Y4O4SeTe [C2/m]
functional: PBE+D3(BJ)
hole effective mass (harmonic mean over directions): 0.427 m₀

InAl2Bi3 [#156]
functional: PET-OMat-S (machine-learned potential)
softest optical mode frequency at q = 0 (negative if unstable): 21.49 cm-1

MoSeTe [P-6m2]
functional: PBE+D3(BJ)
formation energy: -0.46 eV per atom

GeBi2SeTe3, 2D form
functional: optB88-vdW
computed direct band gap: 0.867 eV

PbRu3O8 [#65], -1.5% (001) biaxial strain
functional: LDA
mean atomic volume: 10.9 Å3/atom

hcp Cu [P63/mmc]
functional: GFN1-xTB (tight binding)
remark: without LO-TO splitting
highest-frequency Γ mode without LO–TO splitting: 149 cm-1

HfFeSe [#216], +2.4% uniaxial strain parallel to [111]
functional: rSCAN
remark: doubtful: it includes the strain energy of another functional's geometry
strain energy: 2.142 meV per atom

LaNi2Ge2 [#139]
functional: PBEsol
product of resistivity and electron mean free path along the c direction: 9.625 10⁻¹⁶ Ω m²

BiTaSe4 [#187]
functional: PBE+D3(BJ)
density of states within about 0.2 eV of the Fermi energy: 0.750 states/eV per atom

ordered Sn0.5Si0.5O2 [#31]
functional: rigid-ion Morse (force field)
mean atomic volume: 10.1 Å3/atom

Ge2Si [I-4m2], +2% biaxial strain in the (110) plane, other dimensions held
functional: GLLB-SC
electron effective mass: 0.27 m₀

MnS [#194], P = 2.5 GPa
functional: r2SCAN
computed bandgap energy: 0.00 eV

PbHgSSe [#123]
functional: PBEsol
mean atomic volume: 24.3 Å3/atom

W2MoReTe8 [#6]
functional: PBE+D3(BJ)
density of states within about 0.4 eV of the Fermi energy: 0.391 states/eV per atom

ordered In0.75Al0.25As [#25]
functional: PBE
a: 4.281 Å
unit cell dimension b: 8.568 Å
lattice parameter c: 6.061 Å
crystallographic density D_x: 5.013 g/cm³
⟨d_NN⟩: 2.577 Å

HfMoCO [#156], cell parameters taken from HfMoCN
functional: LDA
⟨d_NN⟩: 2.182 Å
mean O-site bond distance (CN = 6): 2.243 Å

beta-Si3N4, +1% (0001) biaxial strain
functional: PBE
a: 7.737 Å
lattice parameter c: 2.914 Å
crystallographic density D_x: 3.083 g/cm³
⟨d_NN⟩: 1.753 Å
shortest Si–X distance (X in the first shell): 1.753 Å
longest Si bond length in the first coordination shell: 1.760 Å
measured: unstrained Si3N4 (β, P63/m): a = 7.604, c = 2.908 Å; unstrained Si3N4 (β, hexagonal, P63/m): density 3.19 g/cm³ (theoretical density)

orthorhombic tridymite (SiO2) [C2221], -0.8% uniaxial strain along [100]
functional: PBE
a: 5.002 Å
unit cell dimension b: 8.902 Å
lattice parameter c: 8.378 Å
crystallographic density D_x: 2.139 g/cm³
⟨d_NN⟩: 1.620 Å
shortest O–X distance (X in the first shell): 1.616 Å
measured: SiO2 (C2221): a = 5.034, b = 8.755, c = 8.212 Å (diffraction, on the paper's own axes); unstrained SiO2 (α-tridymite, C2221): density 2.26 g/cm³

ordered Ge0.5Si0.5O2 [#150]
functional: PBEsol
formation energy: -2.17 eV per atom

FeOCl-type TiNBr, -1.5% (001) biaxial strain
functional: PET-OMAD-S+D3(BJ) (machine-learned potential)
remark: without LO-TO splitting
highest-frequency Γ mode without LO–TO splitting: 683 cm-1

L12 Pt3Ni [#221]
functional: PBE
remark: not the ground state
mean atomic volume: 14.5 Å3/atom

Sn2CdZnO4 [#123]
functional: r2SCAN
formation energy: -0.90 eV per atom

cubic CsPbBr3 [Pm-3m], -3% uniaxial strain along [110]
functional: PBEsol
remark: doubtful: the result may have an error that comes from the set-up or the analysis
electron effective mass: 0.20 m₀

TaO2F [P4/mmm], +0.75% uniaxial strain along [110]
functional: GW (G₀W₀@PBE)
computed bandgap energy: 2.89 eV
measured: unstrained TaO2F (perovskite-type with empty A site, Pm-3m): band gap 4.1 eV (powder, diffuse reflectance)